Computed values

Q: What does DFT (r2SCAN) give for CsCl-type HgHo?
A: The V/N is 24.8 Å^3/atom.
Experimentally, HgHo (Pm-3m) has a volume of 24.23 Å³/atom (diffraction).

Q: What does r²SCAN+rVV10 give for NbLiN2 in P2/c?
A: The V/N is 10.4 Å^3/atom.

Q: What does r²SCAN+rVV10 give for cubic Hf3N4 in I-43d?
A: The formation enthalpy is -1.88 eV/atom.

Task: estimate the DFT (r2SCAN) result for V2BrCl3 in R-3m.
Answer: V/N 23.0 Å^3/atom

Task: estimate the r²SCAN+rVV10 result for Rb2Pd3S4 in Fddd.
Answer: formation enthalpy -0.85 eV/atom

Q: What does DFT (r2SCAN) give for BiMg2VO6 in Cmcm?
A: The volumetric mass density is 5.07 g/cm^3, the energy relative to competing phases is 6 meV per atom and the crystal binding energy relative to isolated atoms is 5.22 eV/atom.
Experiment gives BiMg2VO6 (Cmcm) a density of 5.093 g/cm³ (single crystal, calculated from X-ray cell, single-crystal X-ray diffraction).

Q: What does DFT (r2SCAN) give for LiCrSe2 in R-3m?
A: The calculated bandgap energy is 1.19 eV.

Task: estimate the DFT (PBE) result for Zr2LuTe2 in I4mm.
Answer: volumetric mass density 7.17 g/cm^3, energy relative to competing phases 130 meV per atom, crystal binding energy relative to isolated atoms 5.01 eV/atom and density of states at the Fermi level 0.31 per eV per atom

Q: What does DFT (PBE) give for Ba2In2O5 in Ima2?
A: The volumetric mass density is 6.15 g/cm^3, the energy relative to competing phases is -10 meV per atom and the crystal binding energy relative to isolated atoms is 4.71 eV/atom.

Q: What does r²SCAN+rVV10 give for CaCrN2 in R-3m?
A: The volumetric mass density is 4.62 g/cm^3, the energy relative to competing phases is 205 meV per atom, the crystal binding energy relative to isolated atoms is 4.82 eV/atom and the density of states at the Fermi level is 0.60 per eV per atom.

Task: estimate the DFT (r2SCAN) result for FeMn2AgTe4 in P-4m2.
Answer: magnetic moment 0.62 μB/atom

Task: estimate the hybrid DFT (HSE06) result for AgGaSe2 in P3221.
Answer: calculated bandgap energy 1.60 eV
Experiment gives AgGaSe2 (I-42d) a band gap of 1.83 eV.

Q: What does DFT (PBE) give for AuCd-type IrMo?
A: The volumetric mass density is 15.99 g/cm^3, the energy relative to competing phases is -105 meV per atom, the crystal binding energy relative to isolated atoms is 7.16 eV/atom and the density of states at the Fermi level is 0.69 per eV per atom.

Task: estimate the DFT (PBE) result for TiTl2Cl6 in Fm-3m.
Answer: formation enthalpy -1.41 eV/atom
In experiments on TiTl2Cl6 (Fm-3m), the formation enthalpy is -1330 kJ/mol.

Task: estimate the r²SCAN+U+rVV10 result for Fe3VO6 in Cm.
Answer: V/N 11.0 Å^3/atom

Task: estimate the DFT (r2SCAN) result for GdGa3 in P63/mmc.
Answer: maximum local magnetic moment 7.10 Bohr magnetons, magnetization 0.00 T, modulus of the electron spin polarization P(EF) 0.0 % and energy change from FM to the most stable non-FM ordering -19 meV per magnetic atom

Q: What does DFT (r2SCAN) give for AgMgGd in P-62m?
A: The V/N is 24.0 Å^3/atom.

Q: What does DFT (r2SCAN) give for Pb6Mg13 in P-3m1?
A: The volumetric mass density is 5.20 g/cm^3, the crystal binding energy relative to isolated atoms is 2.17 eV/atom and the density of states at the Fermi level is 0.16 per eV per atom.

Q: What does r²SCAN+rVV10 give for P3N3Br10 in Cm?
A: The magnetic moment is 0.00 μB/atom.

Q: What does DFT (r2SCAN) give for Ga3Ni5La in Cmcm?
A: The formation enthalpy is -0.41 eV/atom.

Task: estimate the the learned potential PET-MAD, at its own relaxed structure and not DFT's result for BeAg2I4 in I-42m.
Answer: V0 (MLIP-relaxed structure) 35.76 Å^3/atom, MLIP formation energy (MLIP-relaxed structures) -0.424 eV/atom and formation energy with respect to competing phases, with relaxations and energies from the same ML interatomic potential 38 meV per atom

Q: What does DFT (r2SCAN) give for VFeK2F6 in Fm-3m?
A: The volumetric mass density is 3.57 g/cm^3, the energy relative to competing phases is 61 meV per atom and the crystal binding energy relative to isolated atoms is 4.52 eV/atom.

Task: estimate the DFT (r2SCAN) result for Y2Ca3Sb4 in P-3m1.
Answer: volumetric mass density 4.21 g/cm^3, energy relative to competing phases 208 meV per atom and crystal binding energy relative to isolated atoms 3.85 eV/atom

Task: estimate the r²SCAN+U result for FeNi2LiO4 in P4/mmm.
Answer: V/N 8.8 Å^3/atom

Q: What does DFT (r2SCAN) give for OsCs2O4 in P63/mcm?
A: The maximum local magnetic moment is 0.58 Bohr magnetons, the magnetization is 0.00 T and the energy change from FM to the most stable non-FM ordering is -133 meV per magnetic atom.

Task: estimate the DFT (r2SCAN) result for CuLa4O7 in C2/m.
Answer: volumetric mass density 6.67 g/cm^3, energy relative to competing phases -6 meV per atom and crystal binding energy relative to isolated atoms 6.51 eV/atom

Task: estimate the r²SCAN+rVV10 result for Ba2PtTe in R-3m.
Answer: V/N 37.2 Å^3/atom

Task: estimate the DFT (r2SCAN) result for disodium carbonate in C2/m (no spin).
Answer: calculated bandgap energy 4.84 eV

Task: estimate the DFT (r2SCAN) result for AuIrV3Ta3 in R3.
Answer: magnetic moment 0.08 μB/atom

Task: estimate the DFT (r2SCAN) result for Ru2SbP in Pmn21.
Answer: formation enthalpy -0.29 eV/atom

Q: What does optB86b-vdW give for 2H-NbLiSe2?
A: The magnetic moment is 0.00 μB/atom.

Q: What does DFT (r2SCAN) give for GaNiLa in Pnma?
A: The shear elastic modulus is 27 GPa and the Young's modulus E is 72 GPa.